Simulation summary

formula; space group; case; measured; functional; computed electronic band gap [eV]
HfMoGa; I4mm; -; -; vdW-DF3-opt2; 0.00
trigonal C4MoSiTi2; P3m1, #156; -; -; DFT-PBEsol; 0.00
hexagonal CdSe2Zn; P63mc, #186; using the HgZnSe2 cell parameters; unstrained CdSe2Zn (alloy, F-43m): band gap 2.1 eV (experimental value quoted from Adachi's 2009 compilation); hybrid DFT (HSE06); 1.67
Cd3ZnSe3Te; Pm; -0.8% biaxial strain in the (010) plane; -; LC-ωPBE; 6.22
tetragonal MgTe2Zn; P-4m2, #115; (001) plane strained biaxially by -2.25%; -; DD-RSH-CAM; 3.04
Zn2MgAl2; I4/mmm; -; -; hybrid DFT (HSE06); 0.00
hexagonal STe; P63/mmc, #194; -; -; hybrid DFT (HSE06); 0.00
rhombohedral GeNa2O6Te; R-3, #148; -; -; TASK; 2.09
cubic F6GaLiRb2; Fm-3m, #225; -; -; DFT-PBEsol; 6.30
monoclinic CuLiP2; C2/m, #12; using the LiAuP2 cell parameters; -; r²SCAN-L; 0.16
monoclinic AtCaHO; C2/m, #12; -; -; AM05; 2.53
trigonal CaCu2S2; P-3m1, #164; -; -; hybrid DFT (HSE06); 2.38